hafnium zirconium tantalum nitride Hf3Zr2TaN6 (P3m1, no. 156)
functional: WC
calculated band gap Eg: 0.00 eV

O2 Si1 (I4_1/amd, no. 141), I41/amd before relaxation
functional: non-SCC DFTB (tight binding)
V/N: 19.0 A^3/atom
measured: O2 Si1 (P3221): volume 12.55 Å³/atom (diffraction)

manganese iridium oxide MnIrO4 (P2_1, no. 4), at the lattice parameters of MnCoO4
functional: r2SCAN+D3(BJ)
D(E) averaged from about 0.4 eV below to about 0.4 eV above EF: 0.392 states/eV per atom
spin polarisation near the Fermi level: -2.20 %
highest spin magnetic moment among all atomic sites: 2.618 μB

C5 Ru1 Se5 (C2/c, no. 15)
functional: r2SCAN+rVV10
V/N: 25.4 A^3/atom